First-principles data

Rh3Pt [I4/mmm]
functional: rMS-RPBEl
volume: 14.0 Å³ per atom

SrPd2Sb [R-3m]
functional: PBEsol
calculated band gap: 0.00 eV

CsAg2Bi [Pmmn]
functional: LDA
density of states within about 0.4 eV of the Fermi level: 0.175 states/eV per atom

ordered Cs0.5K0.5NaTe [P4mm]
functional: PET-OMAD-S+D3(BJ) (machine-learned potential)
shear modulus (Hill average): 8.49 GPa
Young's modulus (Hill average): 22.23 GPa
elastic constant C11: 33.89 GPa
elastic constant C12: 8.41 GPa
elastic constant C13: 15.61 GPa
elastic constant C33: 28.25 GPa

Cu5Sb [C2/m]
functional: PET-MAD-S 1.6 (machine-learned potential)
bulk modulus: 113 GPa

CdCN2 [R-3m]
functional: AFQMC
cohesive energy: 4.520 eV/atom

Fe2AlGe [P4/mmm]
functional: optB86b-vdW
volume: 11.6 Å³ per atom

SrH2PbO2BrCl [Cm], +3% uniaxial strain along [100]
functional: PBEsol
remark: without LO-TO splitting
top optical phonon: 3609 cm⁻¹

chalcopyrite MgGeP2, +1.6% axial strain in the [001] direction
functional: r2SCAN
mean transverse strain: -0.564 %

Ta2Se [P4/nmm], -2.4% axial strain in the [110] direction
functional: r2SCAN+D3(BJ)
density of states within about 0.2 eV of the Fermi level: 0.610 states/eV per atom
energy relative to the unstrained cell: 9.643 meV/atom
uniaxial stress, positive in tension: -6.697 GPa

AgBGeO4 [I-4]
functional: PBEsol
static permittivity: 8.1

IrCuZn4Si2 [P-6m2]
functional: PBEsol
density of states within about 0.2 eV of the Fermi level: 0.286 states/eV per atom
shear modulus (Hill average): 37.31 GPa
Young's modulus (Hill average): 102.7 GPa
elastic constant C11: 222.1 GPa
elastic constant C12: 171.0 GPa
elastic constant C13: 58.38 GPa

Cd4ZnSeTe4 [I-4m2]
functional: HSE06
energy of formation: -0.63 eV per atom

NiInBi [P6_3mc]
functional: PET-OMat-S (machine-learned potential)
volume: 22.9 Å³ per atom

ScCo3B2 [P6/mmm], +3% axial strain in the [11-20] direction
functional: LDA
volume: 9.8 Å³ per atom
expt.: unstrained ScCo3B2 (P6/mmm): volume = 10.23 Å³/atom (diffraction)

ordered Mg0.25Zn0.75Se0.75Te0.25 [Amm2], -3% biaxial strain parallel to (001)
functional: r2SCAN
static permittivity: 8.9